PBEsol run on zinc-blende GaP (F-43m) finished: polycrystalline shear modulus in the Voigt-Reuss-Hill approximation = 53.17 GPa, Hill-averaged Young's modulus = 132.0 GPa, elastic tensor component C11 = 134.7 GPa, elastic tensor component C12 = 60.42 GPa, elastic tensor component C44 = 67.62 GPa, highest Gamma-point phonon wavenumber of the calculated cell = 359.3 cm-1 [measured: shear modulus 56.5 GPa, Young's modulus 142.9 GPa (zincblende, isotropic polycrystal average), C11 141.2 GPa (cubic ZnS structure), C12 62.5 GPa (cubic, single crystal), C44 70.33 GPa (single crystal, 300 K)]
PET-OMAD-S (machine-learned potential) run on InScN₂ (R3m, no. 160) finished: polycrystalline shear modulus in the Voigt-Reuss-Hill approximation = 45.74 GPa, Hill-averaged Young's modulus = 123.4 GPa, elastic tensor component C11 = 215.7 GPa, elastic tensor component C12 = 105.8 GPa, elastic tensor component C13 = 89.77 GPa, elastic tensor component C33 = 226.9 GPa
MACE-MPA-0 (machine-learned potential) run on NbRuSi (F-43m) finished: polycrystalline shear modulus in the Voigt-Reuss-Hill approximation = 85.81 GPa, Hill-averaged Young's modulus = 230.2 GPa, elastic tensor component C11 = 336.5 GPa, elastic tensor component C12 = 194.8 GPa, elastic tensor component C44 = 97.51 GPa, ν (Hill average) = 0.341
PBEsol run on beta-magnesium silicide, -1.5% uniaxial strain along [001] finished: polycrystalline shear modulus in the Voigt-Reuss-Hill approximation = 45.19 GPa, Hill-averaged Young's modulus = 107.7 GPa, strain energy Es = 1.664 meV/atom, uniaxial stress (tension positive) = -1.689 GPa, ν (Hill average) = 0.191, polycrystalline longitudinal sound velocity = 7.629 km/s [measured: unstrained Mg2Si (Fm-3m): shear modulus 47.6 GPa (Voigt average from measured stiffnesses), Young's modulus 110 GPa (resonant ultrasound), Poisson's ratio 0.18]